First-principles data

Calculations on SmAgO$_2$ in #166 with MACE-MPA-0 (machine-learned potential) yield a volume per atom of 18.2 A^3/atom.

With DFT (r2SCAN), we obtain for Ba3SrGe2O6 in P-3m1 (+2% biaxial strain in the (10-10) plane) a volume per atom of 19.1 A^3/atom.

With DFT (PBEsol), we obtain for Ni$_2$Ru$_7$ in #71 a volume per atom of 12.8 A^3/atom.

With PET-OMAD-S (machine-learned potential), we obtain for HfZrTi2Nb4Ge4 in Amm2 (at 8 GPa) a volume per atom of 16.5 A^3/atom.

With PET-MAD-S 1.6 (machine-learned potential), we obtain for Lu$_6$O$_3$N$_2$ in #12 (-1.5% biaxial strain in the (100) plane) a volume per atom of 14.2 A^3/atom.

With BEEF-vdW, we obtain for Ta8Ru3Mg in P4/mmm a volume per atom of 17.3 A^3/atom.

With HISS+SOC, we obtain for PtIn2GeO6 in R3 (+3.6% uniaxial strain along [0001]) a volume per atom of 11.9 A^3/atom.

With DFT (PBEsol), we obtain for BaIrPtO$_6$ in #149 (-0.5% biaxial strain in the (0001) plane) (remark: doubtful) a volume per atom of 15.0 A^3/atom.

Calculations on CrP$_2$ in #194 with DFT (PBEsol) yield a volume per atom of 14.0 A^3/atom.

With DFT (r2SCAN), we obtain for AlAsO4 in C2 a volume per atom of 14.8 A^3/atom. As measured, AlAsO4 (P3121) has a volume of 13.68 Å³/atom (diffraction).

Calculations on MgLuCu$_2$ in #123 with DFT (r2SCAN) yield a volume per atom of 17.3 A^3/atom.

With DFT (PBEsol), we obtain for Au$_5$Ag$_4$Sb in #156 a volume per atom of 19.8 A^3/atom.

With DFT (r2SCAN), we obtain for IrPb in #63 a volume per atom of 21.0 A^3/atom. Experimentally, IrPb (P63/mmc) has a volume of 19.21 Å³/atom (diffraction).

With rVV10, we obtain for Sn3Si3C4Ge2 in P3m1 (at 2 GPa) a volume per atom of 17.1 A^3/atom.

Calculations on LiNbRhIn in #216 with MACE-MPA-0 (machine-learned potential) yield a volume per atom of 15.9 A^3/atom.

Calculations on MgS in #186 with DFT (PBEsol) yield a volume per atom of 22.5 A^3/atom. Experiment gives MgS (Fm-3m) a volume of 17.61 Å³/atom (diffraction).

Calculations on Ti2Co2SiGe in P21/m (at 8 GPa) with hybrid DFT (HSE06) yield a volume per atom of 12.5 A^3/atom.

Calculations on Hf3NbO8 in P-4m2 with rev-vdW-DF2 (remark: doubtful: the cell isn't fully relaxed) yield a volume per atom of 10.9 A^3/atom.

With DFT (PBEsol), we obtain for Ga2SbAs in Cmmm a volume per atom of 27.0 A^3/atom.

Calculations on cubic spinel CdIn$_2$O$_4$ (at 4 GPa) with DFT (PBEsol) yield a volume per atom of 13.5 A^3/atom. As measured, CdIn2O4 (Fd-3m) at ambient pressure has a volume of 13.75 Å³/atom (diffraction).

Calculations on Rb$_2$MnF$_4$ in #139 with DFT (r2SCAN) yield a volume per atom of 17.7 A^3/atom.

Calculations on Co$_4$PtNi$_4$ in #139 with EAM (force field) yield a volume per atom of 11.3 A^3/atom.

Calculations on NbZrW$_2$C$_4$ in #74 (Imma order with 62% unlike pairs) with DFT (PBEsol) yield a volume per atom of 10.9 A^3/atom.

With MACE-MPA-0 (machine-learned potential), we obtain for Pb$_2$ZrTiO$_6$ in #25 (remark: doubtful: it relaxed to a cell whose proportions differ from the given one's by over 8%) a volume per atom of 14.7 A^3/atom.

With rVV10, we obtain for TaW3Se5Te3 in P3m1 a volume per atom of 23.7 A^3/atom.

Calculations on Fe$_9$Al$_2$Ga in #12 (C2/m order) with MACE-MPA-0 (machine-learned potential) yield a volume per atom of 12.1 A^3/atom.

Calculations on CuSi in F-43m with PBEsol+D3(BJ) yield a volume per atom of 17.7 A^3/atom.

Calculations on TaMo$_3$Ru$_{10}$Co$_2$ in #139 with DFT (PBEsol) yield a volume per atom of 13.5 A^3/atom.

Calculations on CuAgZnBr$_4$ in #1 with DFT (PBEsol) yield a volume per atom of 26.9 A^3/atom.

Calculations on TaMn4PtC2 in Immm with MACE-MPA-0 (machine-learned potential) yield a volume per atom of 11.0 A^3/atom.

Calculations on K$_2$MnS$_2$ in #72 (-0.75% uniaxial strain along [100]) with MACE-MPA-0+D3(BJ) (machine-learned potential) yield a volume per atom of 26.7 A^3/atom. Measurements on unstrained K2MnS2 (Ibam) find a volume of 27.06 Å³/atom (diffraction).

Calculations on FeRh$_4$CuGa$_2$ in #123 with DFT (PBEsol) yield a volume per atom of 13.0 A^3/atom.